Simulation summary

scheelite-type yttrium vanadate (I4₁/a, #88) by the RPA on the bulk modulus (on r²SCAN's orbitals) -> bulk modulus by the RPA 157 GPa [measured: bulk modulus = 138 GPa (powder, high-pressure XRD)]
Li9Mn10O20 (P1) by r²SCAN+U -> theoretical band gap 1.06 eV
delta′-strontium metasilicate by diffusion Monte Carlo on cohesion (with LDA's fixed nodes, against r²SCAN) -> correction by diffusion Monte Carlo to the cohesive energy -0.04 eV per atom
Sc3CoC4 (Immm) by r2SCAN -> shear modulus 132 GPa, Young's modulus 318 GPa
Ra₃Bi₂O₆ (I4/mmm, #139) by r2SCAN -> bulk modulus 73 GPa
Sc₄TaN₅ (I4/m, #87) by r2SCAN -> volume 11.1 Å³ per atom
CuV₄O₁₁ (Cm, #8) by r²SCAN+U (remark: the magnetic order is undecided) -> largest atomic moment 0.66 μB, magnetisation 0.06 T, lead of parallel spins over the best other order 0.0 meV per magnetic atom
YSb₃Se₆ (P2₁/m, #11) by r²SCAN+rVV10 -> volume 26.9 Å³ per atom
Tm₅Co₂Ag (I4/mcm, #140) by r2SCAN -> shear modulus 16 GPa, Young's modulus 43 GPa
TiPt₈ (I4/mmm, #139) by r2SCAN -> volume 15.2 Å³ per atom [measured: volume = 14.96 Å³/atom (diffraction)]
ErPdGa₅ (P4/mmm, #123) by r2SCAN (remark: 4f levels left out) -> theoretical band gap 0.00 eV
ZrIrBi (F4̄3m, #216) by r2SCAN -> volume 22.3 Å³ per atom